Computed values

## Co₂CsSe₂ (I4/mmm, #139)
vdW-DF results
density of states N(E) averaged over approximately EF ± 0.4 eV: 0.885 states/eV per atom
spin polarisation of the electronic states near the Fermi level: -41.61 %
maximum local spin moment: 1.931 μB
experiment: ordered moment = 0.772 μB (single crystal, for Co, 10 K, single-crystal neutron diffraction)

## GeLa (Pnma, #62), Ga_Ge center, 6.25% Ga
HSE06 results
density of states N(E) averaged over approximately EF ± 0.4 eV: 0.615 states/eV per atom

## V3B2 (P4/mbm), Te substituting for B, 1 in 12
AM05 results
density of states N(E) averaged over approximately EF ± 0.4 eV: 0.434 states/eV per atom

## Ba8CuPt15 (R-3m)
HSE06 results
density of states N(E) averaged over approximately EF ± 0.4 eV: 0.352 states/eV per atom

## S₄Sc₃ (P1̄, #2)
r²SCAN+D3(BJ) results
density of states N(E) averaged over approximately EF ± 0.4 eV: 0.304 states/eV per atom

## Zr14VNi12Al3 (P4/m)
HISS results
density of states N(E) averaged over approximately EF ± 0.4 eV: 0.480 states/eV per atom
spin polarisation of the electronic states near the Fermi level: 2.64 %
maximum local spin moment: 2.870 μB

## CHf₃N₄Zr₂ (R3m, #160), V_N⁰ center (site 2 of 4), 30-atom cell
HSE06 results
density of states N(E) averaged over approximately EF ± 0.4 eV: 0.245 states/eV per atom

## Ba2Pt3ZnSi4 (P-4m2), neutral B interstitial, 30-atom cell
HSE06 results
density of states N(E) averaged over approximately EF ± 0.4 eV: 0.348 states/eV per atom

## Cd₂S₃Sn₂Te (P4mm, #99)
LDA results
density of states N(E) averaged over approximately EF ± 0.4 eV: 0.176 states/eV per atom

## C₃Hf₂Ta₂ (P1̄, #2), Hfᵢ⁰ center, 35-atom cell
PBEsol results
remark: doubtful: it relaxed to a cell whose proportions differ from the given one's by over 8%
density of states N(E) averaged over approximately EF ± 0.4 eV: 0.319 states/eV per atom

## NiCu8 (I4/mmm)
PBEsol results
density of states N(E) averaged over approximately EF ± 0.4 eV: 0.377 states/eV per atom

## AlIr₇ (Fm3̄m, #225), Sn_Al center, 1 in 4
r²SCAN results
density of states N(E) averaged over approximately EF ± 0.4 eV: 0.765 states/eV per atom

## MoS₂Se₂Ti (P3m1, #156), V_Ti⁰ center, 24-atom cell
r²SCAN results
remark: doubtful: the cell, or its vacuum, may be too small for this result
density of states N(E) averaged over approximately EF ± 0.4 eV: 0.065 states/eV per atom

## Ge₂HfNbNi (C2/m, #12), Al_Ni center, 1 in 6
r²SCAN+rVV10 results
density of states N(E) averaged over approximately EF ± 0.4 eV: 0.405 states/eV per atom

## YNi3AlTl (Imma)
HSE06 results
density of states N(E) averaged over approximately EF ± 0.4 eV: 0.552 states/eV per atom

## Cu2SiSe3 (Imm2), Sb substituting for Se (next to 3 Cu and 1 Si), 1 in 15
SOGGA results
density of states N(E) averaged over approximately EF ± 0.4 eV: 0.213 states/eV per atom

## CuHfMoTi (P4mm, #99)
optPBE-vdW results
density of states N(E) averaged over approximately EF ± 0.4 eV: 0.919 states/eV per atom

## Zr6GaAl (P-6m2), neutral Al-on-Ga antisite, 48-atom cell
HSE06 results
density of states N(E) averaged over approximately EF ± 0.4 eV: 0.686 states/eV per atom

## AsGaIn₃N₃ (Pm, #6)
vdW-DF-cx results
density of states N(E) averaged over approximately EF ± 0.4 eV: 0.093 states/eV per atom

## Au₄CuMg₂Sn (R3̄m, #166), V_Au⁰ center (14-fold site), 32-atom cell
r²SCAN results
density of states N(E) averaged over approximately EF ± 0.4 eV: 0.278 states/eV per atom

## Al₅Co₂IrNi₂ (C2/m, #12)
MS2 results
density of states N(E) averaged over approximately EF ± 0.4 eV: 0.457 states/eV per atom

## AlMoO₈Sr₄ (Cmmm, #65), Moᵢ⁰ center, 28-atom cell
PBEsol results
density of states N(E) averaged over approximately EF ± 0.4 eV: 0.276 states/eV per atom
spin polarisation of the electronic states near the Fermi level: 65.32 %
total magnetization of the cell: 7.998 μB

## FeMnSi₂ (Fm3̄m, #225), In_Si center, 1 in 16
r²SCAN results
density of states N(E) averaged over approximately EF ± 0.4 eV: 0.598 states/eV per atom
spin polarisation of the electronic states near the Fermi level: -44.52 %

## CaCu₂Zn₃ (P6/mmm, #191), V_Cu⁰ center, 36-atom cell
WC results
density of states N(E) averaged over approximately EF ± 0.4 eV: 0.444 states/eV per atom